Co<sub>2</sub>CuAl (C2/c)
functional: EAM (force field)
cell volume per atom: 12.5 Å³ per atom

Al3NPAs (P3m1)
functional: PET-OMAD-S+D3(BJ) (machine-learned potential)
cell volume per atom: 17.1 Å³ per atom

Al<sub>3</sub>Ga<sub>3</sub>As<sub>4</sub>P<sub>2</sub> (Cm)
functional: WC
cell volume per atom: 22.3 Å³ per atom

L10 NiPt (P4/mmm)
functional: PBEsol
cell volume per atom: 12.8 Å³ per atom

MoAlGe (P3<sub>2</sub>12)
functional: PBEsol
cell volume per atom: 14.8 Å³ per atom

Rb<sub>4</sub>SeS (P4/mmm)
functional: PBE
cell volume per atom: 42.2 Å³ per atom

TaP (I4<sub>1</sub>md)
functional: PET-OMat-S (machine-learned potential)
cell volume per atom: 15.9 Å³ per atom

HfZr<sub>2</sub>Ni<sub>3</sub>Sn<sub>3</sub> (Imm2)
functional: PBE
cell volume per atom: 19.3 Å³ per atom

BaSr3Sn4O12 (P-42m)
functional: rigid-ion Morse (force field)
cell volume per atom: 13.6 Å³ per atom

Sn<sub>5</sub>GeN<sub>8</sub> (Pm)
functional: SevenNet-l3i5 (machine-learned potential)
cell volume per atom: 16.5 Å³ per atom

LuScY<sub>2</sub>O<sub>6</sub> (Cm)
functional: MACE-MPA-0 (machine-learned potential)
cell volume per atom: 14.4 Å³ per atom

Pd<sub>4</sub>TeSe<sub>7</sub> (R3)
functional: LDA
cell volume per atom: 19.4 Å³ per atom

Cu<sub>2</sub>O (Pn-3m)
functional: PET-OMat-S (machine-learned potential)
cell volume per atom: 13.1 Å³ per atom
measured: volume = 12.97 Å³/atom (diffraction)

Ca4IBr7 (Cm)
functional: r2SCAN
cell volume per atom: 34.1 Å³ per atom

rock-salt ZrC (Fm-3m)
functional: SevenNet-0 (machine-learned potential)
cell volume per atom: 13.2 Å³ per atom
measured: volume = 12.98 Å³/atom (298 K, diffraction)

Mg2AgAu (P4/mmm)
functional: PBEsol
cell volume per atom: 17.4 Å³ per atom

AgAl3 (C2/m)
functional: MACE-MPA-0 (machine-learned potential)
cell volume per atom: 16.6 Å³ per atom

CdAgAsO<sub>4</sub> (Cmcm)
functional: LDA
cell volume per atom: 12.9 Å³ per atom

LaAgO<sub>2</sub> (R-3m)
functional: MACE-MPA-0 (machine-learned potential)
cell volume per atom: 20.0 Å³ per atom

NiClBr (R3m)
functional: LDA
cell volume per atom: 19.9 Å³ per atom

SrAg<sub>2</sub>AlSb (I4mm)
functional: PET-OMat-S (machine-learned potential)
cell volume per atom: 24.3 Å³ per atom

InGaAlP<sub>3</sub> (C222<sub>1</sub>)
functional: PBEsol
cell volume per atom: 21.9 Å³ per atom

Ta<sub>3</sub>Co<sub>8</sub>Al (C2/m)
functional: PBEsol
cell volume per atom: 11.9 Å³ per atom

ThRh<sub>2</sub> (P6<sub>3</sub>/mmc)
functional: MACE-MPA-0 (machine-learned potential)
cell volume per atom: 19.3 Å³ per atom
measured: volume = 18.09 Å³/atom (diffraction)